Calculations on Ni9Cu2Ag (C2/m) with PBEsol+SOC yield a density of states N(E) averaged over approximately EF ± 0.4 eV of 1.321 states/eV per atom, a highest spin moment of any atom of 0.643 Bohr magnetons and a magnitude of the largest atomic orbital magnetic moment of 0.054 Bohr magnetons. Calculations on tetragonal MnN (under biaxial strain of +2.4% in the (001) plane) with SCAN yield a density of states N(E) averaged over approximately EF ± 0.4 eV of 0.296 states/eV per atom and a highest spin moment of any atom of 3.660 Bohr magnetons. Experiment gives unstrained MnN (theta-MnN, tetragonally distorted NaCl type, I4/mmm) an ordered moment of 3.3 μB (for Mn, 300 K, neutron powder diffraction). Calculations on monoclinic SrCaY2Au4Zn4 (C2/m, #12) (under biaxial strain of +2.4% in the (001) plane) with HSE06 (remark: doubtful: the average over energy may be far from the value at the Fermi level itself, and can even change the other way) yield a density of states N(E) averaged over approximately EF ± 0.4 eV of 0.524 states/eV per atom. Calculations on TiV3C4 (Pm-3m) with PBEsol yield a density of states N(E) averaged over approximately EF ± 0.4 eV of 0.488 states/eV per atom, a GH of 224.0 GPa, a Hill-averaged Young's modulus of 542.0 GPa, a frequency of the highest optical mode at Γ in the computed cell of 707.9 cm^-1, an alloy formation enthalpy from the Fm-3m parent compounds TiC and VC of 9.497 meV per atom and a ν_VRH of 0.210. With PBEsol, we obtain for orthorhombic Ag2FeBr4 (Cmmm, #65) a density of states N(E) averaged over approximately EF ± 0.4 eV of 0.464 states/eV per atom, a spin polarization around the Fermi energy of -97.68 % and a highest spin moment of any atom of 3.490 Bohr magnetons. With LDA, we obtain for orthorhombic La2Ni8SiGe (Immm, #71) a density of states N(E) averaged over approximately EF ± 0.4 eV of 0.631 states/eV per atom. With r2SCAN, we obtain for Zr2Nb2AlGa (Cmcm) a density of states N(E) averaged over approximately EF ± 0.4 eV of 0.762 states/eV per atom and a frequency of the highest optical mode at Γ in the computed cell of 336.5 cm^-1. Calculations on ZrSnPt3Se10 (P3m1) (at 6 GPa) with optB88-vdW yield a density of states N(E) averaged over approximately EF ± 0.4 eV of 0.208 states/eV per atom. Calculations on tetragonal Hf4ZrTiSn2 (I4/mmm, #139) with r2SCAN yield a density of states N(E) averaged over approximately EF ± 0.4 eV of 1.026 states/eV per atom, a frequency of the highest optical mode at Γ in the computed cell of 193.2 cm^-1 and an alloy formation enthalpy from the I4/mmm parent compounds Zr5TiSn2 and Hf5TiSn2 of 4.451 meV per atom. With PBEsol, we obtain for BaSrMg4Ag6 (P6/mmm) (+3% biaxial strain in the (10-10) plane) a density of states N(E) averaged over approximately EF ± 0.4 eV of 0.478 states/eV per atom and a mean in-plane stress σ∥ (positive = tensile) of 2.710 GPa. Calculations on trigonal Ga5AlN4As2 (P3m1, #156) with WC yield a density of states N(E) averaged over approximately EF ± 0.4 eV of 0.115 states/eV per atom. With r2SCAN+SOC, we obtain for monoclinic CuPb2As3 (Cc, #9) (under biaxial strain of +3% in the (010) plane) a density of states N(E) averaged over approximately EF ± 0.4 eV of 0.252 states/eV per atom. Calculations on tetragonal Sc4HfZrCo6 (I4/mmm, #139) with vdW-DF2 yield a density of states N(E) averaged over approximately EF ± 0.4 eV of 0.595 states/eV per atom, a spin polarization around the Fermi energy of 19.87 % and a highest spin moment of any atom of 0.700 Bohr magnetons. With PBEsol, we obtain for CoAl (P213) a density of states N(E) averaged over approximately EF ± 0.4 eV of 0.951 states/eV per atom and a frequency of the highest optical mode at Γ in the computed cell of 418.1 cm^-1. Calculations on monoclinic Y2Ag2Sn (P2/m, #10) with HSE06 yield a density of states N(E) averaged over approximately EF ± 0.4 eV of 0.544 states/eV per atom. Calculations on rhombohedral Y6NbS12 (R-3, #148) with rMS-RPBEl yield a density of states N(E) averaged over approximately EF ± 0.4 eV of 0.492 states/eV per atom.